Simulation summary

## (130) orthorhombic SrCu₅P₃ surface (space group Cmcm)
DFT-r2SCAN results
surface energy per unit area: 0.82 J/m2

## monoclinic Na₃Ta₁₂O₃₁ (space group Pm)
DFT-r2SCAN results
modulus of rigidity (G): 84 GPa
Young's modulus (Y): 219 GPa

## Pt7Sb (space group Fm-3m)
DFT-PBEsol results
electron-phonon-coupling-weighted log-average phonon energy: 8.4 meV
London penetration depth λL in the clean limit: 64 nm
clean-limit coherence length: 299 nm
Fermi-surface variation of the superconducting energy gap Δ: 84 %
electron–phonon coupling constant times mean square phonon energy: 59 meV²

## hexagonal Ti₂Sn (space group P6₃/mmc)
r2SCAN+rVV10 results
formation energy per atom: -0.40 eV/atom

## MgAl2O4 spinel (space group Fd-3m)
r2SCAN with the gap of HSE06, with independent particles results
film extinction coefficient at 532 nm: 0.00
n_film(532 nm): 1.68

## orthorhombic In₃GeO₆ (space group Cmc2₁)
DFT-r2SCAN results
formation energy per atom: -1.67 eV/atom

## trigonal Ca₄Nb₂O₉ (space group P-3c1)
DFT-r2SCAN results
remark: without LO-TO splitting
top zone-centre optical mode: 763 1/cm

## polar Dion–Jacobson phase CsNdNb₂O₇
DFT-r2SCAN results
K0: 75 GPa

## (010) monoclinic Mg₃SeS₂ surface (space group Cc)
DD-RSH-CAM, as a correction to r2SCAN results
DD-RSH-CAM ionization potential: 7.75 eV
E_vac − E_CBM (DD-RSH-CAM): 2.67 eV

## Mg3Te2Se (space group Cmc21)
r2SCAN+rVV10 results
cell volume per atom: 30.8 A^3/atom

## hexagonal Li₃Zn₂Sn₄ (space group P6₃/mmc)
DFT-r2SCAN results
cell volume per atom: 21.6 A^3/atom
expt.: volume 21.82 Å³/atom (293 K, diffraction)

## hexagonal Ta₂V₃Si (space group P6₃/mmc)
Meep, on r2SCAN results
WGP ER (λ = 193 nm): 18.8 dB
wire-grid polarizer transmittance at 193 nm: 33 %